Calculated properties

At the r2SCAN+rVV10 level, Hf2TiN2 (space group R-3m) shows an enthalpy of formation of -1.7 eV atom⁻¹.

According to HSE, NiCu2Al3 (space group Cmmm) (on the lattice of PtCu2Al3) has a theoretical VBM–CBM gap of 0.0 eV.

At the rVV10 level, TaNbCS2 (space group C2/m) (on the lattice of TaNbCSe2) shows a softest optical mode frequency at q = 0 (negative if unstable) of 89.28 cm^-1.

At the GGA-PBEsol level, cubic LuH$_{2}$ (+3% shear deformation between [001] and [110]) shows an electron-phonon resistivity at 300 K of 12 μΩ cm. Experiment gives unstrained LuH2 (cubic fluorite, Fm-3m) a resistivity of 9.3 μΩ cm (295 K, four-probe resistivity).

At the GGA-PBEsol level, AgNaS (space group F$\bar{4}$3m) (remark: doubtful: the gap is so narrow that the bands may be inverted) shows a CBM effective mass of 0.05 m₀.

According to AM05, CaSrNI (space group P$\bar{3}$m1) has an enthalpy of formation of -1.4 eV atom⁻¹.

At the WC level, TlHCl (space group I4/mmm) shows a mean atomic volume of 28 Å^3/atom.

At the r2SCAN+D3(BJ) level, Mg$_{2}$CdSe$_{3}$ (space group Immm) shows a mean atomic volume of 21 Å^3/atom.

According to r2SCAN+rVV10, TaIr4Al5 (space group P4/mmm) (remark: doubtful: it includes the strain energy of another functional's geometry) has an enthalpy of formation of -0.9 eV atom⁻¹.

At the PET-OMat-S (machine-learned potential) level, B20 RuGe (space group P2$_{1}$3) (+1% strain applied along the [111] axis) shows an energy relative to the unstrained structure of 1.121 meV/atom and a uniaxial stress (+ tensile, − compressive) of 2.405 GPa.

According to vdW-DF3-opt1, MgSrS$_{2}$O$_{8}$ (space group R$\bar{3}$) ((0001)-plane biaxial strain: +3%) has a mean atomic volume of 12 Å^3/atom.

At the rMS-RPBEl level, CuSiO$_{3}$ (space group Pmma) (+1.5% strain applied along the [010] axis) (remark: not the ground state) shows a magnetization M of 0.2 Bohr magnetons per atom.

At the Stillinger-Weber (force field) level, Zn$_{4}$HgTe$_{5}$ (space group I$\bar{4}$m2) (remark: without LO-TO splitting) shows a highest-frequency Γ mode without LO–TO splitting of 276 cm^-1.

At the revM06 level, Ruddlesden–Popper Ti$_{2}$Sr$_{3}$O$_{7}$ ((001)-plane biaxial strain: -0.8%) shows a theoretical VBM–CBM gap of 5.5 eV. Measurements on unstrained Ti2Sr3O7 (I4/mmm) find a band gap of 3.44 eV (powder, 295 K, diffuse reflectance).

At the DFT-LDA level, AuCuF6 (space group R-3) shows a mean atomic volume of 13 Å^3/atom.

At the GGA-PBEsol level, Ag$_{2}$Pd$_{4}$Sr$_{3}$Ba (space group C2) shows an enthalpy of formation of -0.5 eV atom⁻¹.

According to r²SCAN, Na$_{2}$BeI$_{3}$Br (space group Cm) has a CBM effective mass of 0.33 m₀.

According to GGA-PBEsol, Nb$_{2}$W$_{2}$Si$_{7}$Ge (space group I4mm) (remark: without LO-TO splitting) has a highest-frequency Γ mode without LO–TO splitting of 399 cm^-1.

According to HSE, Sr$_{2}$Se$_{3}$ (space group I4$_{1}$md) has a theoretical VBM–CBM gap of 1.3 eV.

At the HSEsol level, ZnNaAsO$_{4}$ (space group I$\bar{4}$) (+1% strain applied along the [100] axis) shows a theoretical min. direct gap of 5.098 eV.

At the HSE level, InRu$_{2}$Ta (space group Fm$\bar{3}$m) shows an enthalpy of formation of -0.6 eV atom⁻¹.

According to SCAN, SnHgAgCuSe$_{4}$ (space group I$\bar{4}$) (remark: doubtful: it includes the strain energy of another functional's geometry) has an enthalpy of formation of -0.3 eV atom⁻¹.

According to r²SCAN, BaGeS$_{2}$ (space group Pm) (remark: without LO-TO splitting) has a highest-frequency Γ mode without LO–TO splitting of 354 cm^-1.

At the HSE level, NiAs-type BaO (space group P6$_{3}$/mmc) ((11$\bar{2}$0)-plane biaxial strain: -1%) (remark: without LO-TO splitting) shows a highest-frequency Γ mode without LO–TO splitting of 443 cm^-1. In the lab, unstrained BaO (Fm-3m) shows a highest zone-centre phonon of 146 cm⁻¹ (infrared TO mode).